We ran PBEsol+SOC on KSmSe₂ (R3̄m, #166) (pressurized to 1.5 GPa) and found that its net spin moment is 1.24 μB/atom.
We ran HSE06 on Ti₂Pt₂NiCuAl₂ (P4̄m2, #115) (pressurized to 10 GPa) and found that its computed band gap E_g is 0.00 eV.
When Li₃Cu (Fm3̄m, #225) is calculated with WC, the elastic modulus C44 is 21.36 GPa and the isotropic Poisson ratio (VRH) is 0.368.
When NbAs (I41md) (-1% biaxial strain in the (110) plane) is calculated with LDA, the energy difference ΔE with respect to the unstrained lattice is 4.457 meV/atom and the mean biaxial stress (tension positive) is -4.435 GPa.
We ran PBEsol on BaTiTa2O8 (C2/m) and found that its wavenumber of the lowest-lying optical phonon at the Brillouin zone centre (negative if imaginary) is 28.89 cm-1, its mean electronic dielectric constant ε_∞ is 3.948 and its isotropically averaged refractive index n(λ → ∞) is 1.987.
When V2HfWS8 (Pmm2) is calculated with HISS, the largest local magnetic moment (spin contribution) is 1.335 μB.
When Li₂TiF₆ (lithium hexafluorotitanate) (P3̄1m, #162) is calculated with GW (G0W0@HSE06), the computed band gap E_g is 9.50 eV.
We ran r²SCAN on BeZn3Te4 (P-43m) and found that its mean electronic dielectric constant ε_∞ is 7.578, its isotropically averaged refractive index n(λ → ∞) is 2.753 and its birefringence (n_e − n_o) is 0.000.
When Ba3P2O8 (R-3m) (+4.5% shear strain between [1-100] and [11-20]) is calculated with r²SCAN, the computed band gap E_g is 5.92 eV.
When Ba₂InBiO₆ (Fm3̄m, #225) is calculated with r²SCAN, the computed band gap E_g is 0.00 eV.
We ran r²SCAN+D3(BJ) on F (fluorine) (P6₃/m, #176) (pressurized to 4 GPa) (remark: doubtful: two programs disagree under rVV10) and found that its average volume per atom is 12.2 Å^3/atom.
When Al2Se3 (Cc) (+2% biaxial strain in the (001) plane) is calculated with HLE16, the computed band gap E_g is 2.38 eV. As measured, unstrained Al2Se3 (Cc) has a band gap of 3.1 eV.